GGA-PBE run on Dy3Co2Si3 (space group Cmcm) finished: lattice constant a = 4.100 Å, lattice constant b = 10.40 Å, lattice constant c = 13.61 Å
MACE-MPA-0 (machine-learned potential) run on Hf3Nb2C5 (space group R-3m) finished: formation energy = -0.85 eV/atom
PBE+D3(BJ) run on 2H-tungsten diselenide (space group P63/mmc), (0001) in-plane biaxial strain of -2.25% finished: volume = 19.2 Å³/atom [expt.: unstrained WSe2 (P63/mmc): volume 20.15 Å³/atom (diffraction)]
WC run on ordered LiTa0.5Nb0.5O3 (space group C2) finished: formation energy = -2.79 eV/atom
GGA-PBE run on CaSn (space group Cmcm), -1% axial strain in the [001] direction (remark: doubtful) finished: mean Fermi velocity = 3.933 10⁵ m/s
revPBE run on cobalt (Co) (space group Fm-3m) finished: magnetic moment = 1.65 μB/atom [expt.: saturation moment per atom 1.7 μB (close-packed cubic)]
GGA-PBEsol run on LiHfZr2 (space group Pmm2), +1.5% axial strain in the [001] direction finished: density of states within about 0.2 eV of the Fermi level = 1.224 states/eV per atom, mean Fermi velocity = 2.484 10⁵ m/s, energy relative to the unstrained cell = 0.573 meV/atom, uniaxial stress, positive in tension = 0.747 GPa
GGA-PBE run on PbCdSeTe (space group R3m), fixed PbHgSeTe cell finished: mean distance to the nearest neighbour = 3.032 Å, mean distance from the Cd site to its 6 nearest neighbours = 3.017 Å
MACE-MPA-0 (machine-learned potential) run on WC-type niobium nitride, P = 9 GPa finished: volume = 10.7 Å³/atom [expt.: NbN (P-6m2) at ambient pressure: volume 10.44 Å³/atom (diffraction)]
r²SCAN run on pyrochlore bismuth ruthenate, (110) in-plane biaxial strain of -0.5% finished: density = 8.969 g/cm³, mean distance to the nearest neighbour = 2.051 Å, shortest distance from Ru to its first shell of neighbours = 1.984 Å, longest distance from Ru to its first shell of neighbours = 1.994 Å, strain normal to the (110) plane = 0.381 %
HSE run on SiSn (space group F-43m) finished: theoretical smallest direct gap = 1.431 eV
LDA run on ordered In0.5Al0.5Sb (space group P3m1), +1% axial strain in the [11-20] direction finished: hole mass (harmonic mean over directions) = 0.095 m_e, energy relative to the unstrained cell = 0.695 meV/atom, uniaxial stress, positive in tension = 0.714 GPa